formula; symmetry; theory; result; measured
Na1 Sb1 Se2; R-3m, no. 166; HSE06 hybrid DFT; "calculated lowest direct bandgap 1.41 eV; calculated Eg (with SOC) 1.08 eV"; Na1 Sb1 Se2 (Fm-3m): band gap = 1.3 eV (298 K, approximate)
As4 Ba3 Si2; C2/c, no. 15; HSE06 hybrid DFT; calculated lowest direct bandgap 1.40 eV; -
La2 O4 Se1 Si1; Pbcm, no. 57; HSE06 hybrid DFT; "calculated lowest direct bandgap 3.83 eV; calculated Eg (with SOC) 3.72 eV; theoretical density 5.77 g/cc; decomposition energy (negative if stable) -24 meV/atom"; density = 5.813 g/cm³ (orthorhombic, single crystal, 111 K, calculated from X-ray cell)
Al2 Ge1 Mg1 N4; I-42m, no. 121; HSE06 hybrid DFT; calculated lowest direct bandgap 4.71 eV; -
B2 Hf1 O6 Sr1; R-3, no. 148; HSE06 hybrid DFT; "calculated lowest direct bandgap 7.19 eV; calculated Eg (with SOC) 7.08 eV"; -
orthorhombic strontium hafnate; Pnma, no. 62; HSE06 hybrid DFT; "calculated lowest direct bandgap 5.86 eV; calculated Eg (with SOC) 5.75 eV"; SrHfO3 (Pnma): band gap = 6.1 eV (film, spectroscopic ellipsometry)
Mo1 O4 Zr1; P-1, no. 2; r²SCAN+rVV10; calculated lowest direct bandgap 0.66 eV; -
Ba8 Nb4 O24 Ti3; P-3m1, no. 164; HSE06 hybrid DFT; "calculated lowest direct bandgap 3.51 eV; theoretical density 6.25 g/cc; decomposition energy (negative if stable) 10 meV/atom"; -
C2 Mg1 O6 Sr1; R-3c, no. 167; HSE06 hybrid DFT; calculated lowest direct bandgap 7.23 eV; -
AgHg2InSe4; Cm; HSEsol; "calculated lowest direct bandgap 0.14 eV; theoretical density 7.03 g/cc; decomposition energy (negative if stable) 20 meV/atom"; -
KCo2Se3; P21/m; r2SCAN meta-GGA; calculated lowest direct bandgap 0.66 eV; -
CuAu-ordered Ga0.5Al0.5As; -; HSE06 hybrid DFT; calculated lowest direct bandgap 1.97 eV; -
AlS; Pnnm; HSE06 hybrid DFT; calculated lowest direct bandgap 2.68 eV; -
Ba2Zr3S8; C2/m; HSE06 hybrid DFT; "calculated lowest direct bandgap 2.03 eV; calculated Eg (with SOC) 1.76 eV"; -
Ba3 Ir2 O9; R-3c, no. 167; HSE06 hybrid DFT; calculated lowest direct bandgap 2.35 eV; -
O48 Sc7 Tc1 W12; P1, no. 1; HSE06 hybrid DFT; calculated lowest direct bandgap 1.74 eV; -